| crystal | functional | remark | ω$_{max}$(Γ) [1/cm] | lab value |
|---|---|---|---|---|
| 1T-TaS$_{2}$ | r2SCAN+D3(BJ) | without LO-TO splitting | 382 | TaS2 (2H, P63/mmc): highest zone-centre phonon 400 cm⁻¹ (Raman spectroscopy) |